First-principles data

Task: estimate the BEEF-vdW result for hexagonal HoMnO3 [P63cm, hexagonal].
Answer: energy of formation -2.75 eV/atom

Q: What does RPBE give for chalcopyrite CuAlSe2?
A: The energy of formation is -0.58 eV/atom.

Q: What does vdW-DF2 give for hetaerolite (ZnMn2O4) (remark: without LO-TO splitting)?
A: The top optical phonon is 615 cm-1.
In the lab, ZnMn2O4 (I41/amd) shows a highest zone-centre phonon of 679 cm⁻¹ (tetragonal spinel, ceramic, 300 K, micro-Raman scattering).

Q: What does PBE0 give for hexagonal ReB2?
A: The energy of formation is -0.50 eV/atom.

Q: What does r2SCAN+D4 give for Ni?
A: The longitudinal speed of sound is 6.33 km/s, the transverse speed of sound is 3.45 km/s and the Debye temperature is 519 K.
As measured, it has a longitudinal speed of sound of 5814 m/s, or 5.814 km/s (293 K, unmagnetized, hard), a transverse speed of sound of 2990 m/s (polycrystal, unmagnetized) and a Debye temperature of 375 K (fcc, mean value).

Q: What does r2SCANh give for C15 HfV2?
A: The isotropic shear modulus is 59.4 GPa, the isotropic Young's modulus is 154 GPa, the isotropic Poisson's ratio is 0.293, the elastic constant C11 is 202 GPa, the elastic constant C12 is 66.9 GPa and the elastic constant C13 is 90.8 GPa.
Experimentally, it has a Poisson's ratio of 0.37 (300 K, ultrasonic), a C11 of 128 GPa (Laves C15, 200 K) and a C12 of 102 GPa (Laves C15, 200 K).

Task: estimate the revPBE result for LiH [Fm-3m, cubic].
Answer: highest phonon at Γ with LO-TO splitting 1066 cm⁻¹ and LO phonon at Γ 1066 cm⁻¹
Experimentally, LiH (Fm-3m) has a zone-centre LO phonon of 1120 cm⁻¹ (natural Li, infrared reflectivity).

Q: What does optB88-vdW give for spinel Co3O4?
A: The calculated least direct gap is 0.40 eV.

Q: What does LC-ωPBE give for CsCu2I3 [Cmcm] (on the r2SCAN+rVV10 structure)?
A: The calculated least direct gap is 7.93 eV.

Q: What does DFT (PBE) give for rock salt RbBr [Fm-3m, cubic]?
A: The bulk modulus is 12 GPa.
In the lab, it shows a bulk modulus of 13.2 GPa (ultrasonic).

Q: What does AM05 give for FeGa3 [P42/mnm, tetragonal]?
A: The longitudinal speed of sound is 5.54 km/s, the transverse speed of sound is 3.24 km/s and the Debye temperature is 428 K.
In the lab, it shows a Debye temperature of 382 K (single crystal, calorimetric, T^3 term of heat capacity below 3 K).

Task: estimate the HSEsol result for GdRh2Si2 [I4/mmm, tetragonal] (remark: in its own antiferromagnetic order).
Answer: net moment 0.00 μB/atom

Task: estimate the revPBE+D3 result for Ta5Ge3 [I4/mcm].
Answer: lattice constant a 6.579 Å and lattice constant c 11.921 Å
In the lab, Ta5Ge3 (I4/mcm) shows a = 6.6, c = 12.01 Å (α, tetragonal).

Task: estimate the revTPSS result for columbite NiNb2O6.
Answer: lattice constant a 14.063 Å, lattice constant b 5.681 Å and lattice constant c 5.019 Å
Experiment gives it a = 14.023, b = 5.677, c = 5.018 Å (columbite, orthorhombic, 300 K, Pbcn setting, powder XRD, on the paper's own axes).

Q: What does B3LYP give for NbI5 [P-1, triclinic] (remark: it relaxed far from the starting structure)?
A: The volume is 148.0 Å³/atom.
As measured, it has a volume of 37.95 Å³/atom (diffraction).

Task: estimate the revPBE result for IrAs3 [Im-3, cubic].
Answer: elastic constant C33 244 GPa, elastic constant C44 78.6 GPa and elastic constant C66 78.6 GPa

Task: estimate the LAK result for CePt [Cmcm, orthorhombic].
Answer: energy of formation -1.33 eV/atom
As measured, CePt (Cmcm) has a formation enthalpy of -207.6 kJ/mol (298 K, high temperature calorimetry).

Q: What does r2SCAN0 give for cubic SrF2 [Fm-3m, cubic]?
A: The calculated band gap is 10.22 eV.

Task: estimate the rVV10 result for bertrandite (Be4Si2O7(OH)2).
Answer: lattice constant a 8.761 Å, lattice constant b 15.286 Å and lattice constant c 4.609 Å
Experimentally, it has a = 8.713, b = 15.268, c = 4.568 Å (diffraction, on the paper's own axes).

Q: What does vdW-DF2 give for orthorhombic OsB2 [Pmmn]?
A: The isotropic shear modulus is 156 GPa, the isotropic Young's modulus is 392 GPa, the isotropic Poisson's ratio is 0.256, the elastic constant C11 is 478 GPa, the elastic constant C12 is 139 GPa and the elastic constant C13 is 103 GPa.
Experimentally, OsB2 (Pmmn) has a Young's modulus of 410 GPa.

Task: estimate the MACE-MPA-0 (a learned potential that was trained on PBE), at its own relaxed structure and not DFT's result for NbAu2 [P6/mmm, hexagonal].
Answer: volume 17.5 Å³/atom
In the lab, it shows a volume of 16.69 Å³/atom (diffraction).

Q: What does vdW-DF-cx give for Zn3P2S8 [P-4n2]?
A: The energy of formation is -0.48 eV/atom.

Q: What does r2SCAN+D3 give for Sr2AlNbO6 [Fm-3m, cubic] (remark: of the electrons alone, at long wavelengths)?
A: The refractive index is 2.06 and the birefringence is 0.000.

Q: What does vdW-DF-cx give for YbB6 [Pm-3m, cubic]?
A: The energy of formation is -0.41 eV/atom.

Q: What does DFT (PBE) give for scheelite SrWO4 [I41/a]?
A: The volume is 15.2 Å³/atom.

Task: estimate the r2SCAN meta-GGA result for BaEr2ZnO5 [Pnma, orthorhombic] (on the r2SCAN+D4 structure) (remark: of the electrons alone, at long wavelengths).
Answer: refractive index 2.05 and birefringence 0.0186

Task: estimate the vdW-DF2 result for Eu3S4 [I-43d, cubic].
Answer: volume 24.6 Å³/atom
Measurements on it find a volume of 22.14 Å³/atom (diffraction).

Task: estimate the HSE06+D3 result for benitoite-type BaTiSi3O9.
Answer: isotropic shear modulus 63.0 GPa, isotropic Young's modulus 162 GPa, isotropic Poisson's ratio 0.286, elastic constant C11 203 GPa, elastic constant C12 72.4 GPa and elastic constant C13 88.6 GPa

Q: What does HSEsol give for L12 ScAl3?
A: The energy of formation is -0.51 eV/atom.
Experiment gives ScAl3 (Pm-3m) a formation enthalpy of -174 kJ/mol, or -0.451 eV/atom (L12 ordered cubic, 300 K).

Q: What does G₀W₀@HSE06 give for InSb2Se4Br [C2/m] (on the r2SCAN+rVV10 structure)?
A: The calculated band gap is 1.84 eV.
When InSb2Se4Br (C2/m) is measured, the band gap is 1.35 eV (UV-vis diffuse reflectance).

Task: estimate the SCAN result for PdPb2 [I4/mcm].
Answer: energy of formation -0.18 eV/atom

Q: What does PBE+D3 give for CeCoIn5 [P4/mmm, tetragonal]?
A: The energy of formation is -0.27 eV/atom.